Calculated properties

Ga3 Mn1 Ni2 [#123] was studied in r2SCAN, where its volume equals 12.6 Å³ per atom.

Ca3PtSi3 [C2/m] was studied in r2SCAN, where its volume equals 21.5 Å³ per atom.

Mg2Pd6Pt [P42/mnm] was studied in r2SCAN, where its volume equals 15.2 Å³ per atom.

Within r2SCAN, Ni3 Np1 Rb2 S6 [#69] is found to have a volume of 23.6 Å³ per atom.

Sr2U3S8 [C2/m] was studied in r2SCAN+rVV10, where its volume equals 28.9 Å³ per atom.

La1 Te6 Tl3 Y2 [#12] was studied in r2SCAN+rVV10, where its volume equals 35.2 Å³ per atom.

Within r2SCAN, N1 Sc3 Sn1 [#221] is found to have a volume of 17.6 Å³ per atom.

Ag1 Cl6 Pd1 [#15] was studied in r2SCAN+rVV10, where its volume equals 23.8 Å³ per atom.

Within r2SCAN+rVV10, Bi1 Cl1 Se1 [#62] is found to have a volume of 26.6 Å³ per atom.

Cr1 O4 Ru1 [#65] was studied in r2SCAN+U, where its volume equals 10.1 Å³ per atom.

Al6 Ti1 V1 [#123] was studied in r2SCAN, where its volume equals 15.0 Å³ per atom.

C4H6N6O5 [#4] was studied in r2SCAN+rVV10, where its volume equals 9.4 Å³ per atom. In experiments on it, the volume is 10.02 Å³/atom (173 K, diffraction).

Within r2SCAN, Ga2 La3 Ru1 [#62] is found to have a volume of 26.9 Å³ per atom.

Ge1 Li1 Sc1 [#189] was studied in r2SCAN, where its volume equals 17.4 Å³ per atom.

Gd2MgSe4 [Fd-3m] was studied in r2SCAN+rVV10, where its volume equals 28.4 Å³ per atom.

Within r2SCAN, Fe1 Mn3 Ti4 [#123] is found to have a volume of 13.6 Å³ per atom.

Mn1 Pt1 Si1 [#187] was studied in r2SCAN, where its volume equals 14.6 Å³ per atom.

As6 Ba3 Si4 [#11] was studied in r2SCAN+rVV10, where its volume equals 26.1 Å³ per atom.

Within r2SCAN+rVV10, Ag1 Cl6 H1 Pb2 [#14] is found to have a volume of 22.8 Å³ per atom.

Rb2Na2BaBi2 [R-3m] was studied in r2SCAN+rVV10, where its volume equals 38.8 Å³ per atom.

Within r2SCAN+rVV10, La2AgSe [Cmcm] is found to have a volume of 28.7 Å³ per atom.

Ba3 Bi2 Sb2 Zn2 [#12] was studied in r2SCAN+rVV10, where its volume equals 34.0 Å³ per atom.

Within r2SCAN, Ge1 Mg1 Y1 [#139] is found to have a volume of 22.2 Å³ per atom.

Ce3 Pr1 Rb4 S8 [#166] was studied in r2SCAN+rVV10, where its volume equals 29.6 Å³ per atom.